{"compound": "AsO5V", "space_group": "P4/n", "method": "r²SCAN+rVV10", "electron DOS mass [m₀]": 12.73, "electron effective mass in the lightest direction [m₀]": 7.89, "electron effective mass in the heaviest direction [m₀]": 10.07, "energy separation to the next conduction band at the CBM [eV]": 0.08, "valence-band DOS effective mass [m₀]": 7.67, "smallest principal effective mass of holes [m₀]": 4.68}
{"compound": "LaGa2", "space_group": "P6/mmm", "method": "r²SCAN+rVV10", "ΔH_f [eV/atom]": -0.8, "measured": "formation enthalpy = -207.6 kJ/mol (298 K, direct synthesis calorimetry)"}
{"compound": "BeMoSi", "space_group": "P4/nmm", "method": "r2SCAN", "cell volume per atom [Å³/atom]": 13}
{"compound": "NbGeSb", "space_group": "P4/nmm", "method": "PBEsol", "ρ(300 K) [μΩ·cm]": 35}
{"compound": "AlMoNb2", "space_group": "P42/mmc", "method": "anisotropic Eliashberg theory in PBEsol", "T_c obtained by solving the anisotropic Eliashberg equations [K]": 20.0}
{"compound": "Cd2Ta2O7", "space_group": "Fd-3m", "method": "r2SCAN", "cell volume per atom [Å³/atom]": 13, "measured": "volume = 12.71 Å³/atom (diffraction)"}
{"compound": "TaNbO2I4", "space_group": "Cm", "method": "derived from perturbation theory for the dielectric response (r²SCAN)", "greatest of the three principal refractive indices": 2.91, "max. principal BEC of Nb [e]": 10.02}
{"compound": "ordered Hf0.5Ti0.5B2", "space_group": "P6/mmm", "method": "r2SCAN", "ρ(300 K) [μΩ·cm]": 6}
{"compound": "CdIn3Sb4", "space_group": "P-43m", "method": "r²SCAN+rVV10", "ΔH_f [eV/atom]": -0.1}
{"compound": "As2SiZn", "space_group": "Pna21", "method": "r2SCAN", "ΔH_f [eV/atom]": -0.3, "measured": "As2SiZn (I-42d): formation enthalpy = -92.9 kJ/mol"}
{"compound": "Nb9O25P", "space_group": "I-4", "method": "r2SCAN", "ΔH_f [eV/atom]": -2.9}
{"compound": "Bi3Sc", "space_group": "R-3m", "method": "HSE06 with spin-orbit coupling", "SOC-included electronic gap at the HSE06 level [eV]": 0.00}
{"compound": "B2CaNNi2", "space_group": "I4/mmm", "method": "r2SCAN", "lowest principal value of ρ_e-ph at 300 K from the r2SCAN functional [μΩ·cm]": 24.31, "r2SCAN electrical resistivity anisotropy ratio (max/min)": 1.29, "Ziman resistivity ρ_e-ph at T = 77 K (r²SCAN) [μΩ·cm]": 2.01, "phonon-limited TCR at 300 K [% per K]": 0.46, "τ_Drude (300 K, r2SCAN) [fs]": 8.2, "Drude plasma frequency calculated with r2SCAN [eV]": 4.77}
{"compound": "CuGe2N3", "space_group": "Cmc21", "method": "HSE06", "calculated smallest direct band-gap energy E_g,dir [eV]": 1.82, "theoretical density [g/cc]": 6.17, "signed distance to the hull of all other phases (positive above) [meV/atom]": 93}
{"compound": "MgPd2Sn2", "space_group": "P-4m2", "system": "wavelength: 633, thickness: 10", "method": "PBEsol", "minimum ħω_p over polarizations [eV]": 5.77, "R at 633 nm [%]": 83, "plasmonic quality factor −ε_1/ε_2 at 633 nm": 2.30, "L* value": 92, "a* (+ red, − green)": -7, "color coordinate b*": 21}
{"compound": "BaSn", "space_group": "Cmcm", "method": "linear response in PBEsol", "electron-phonon coupling constant": 0.19}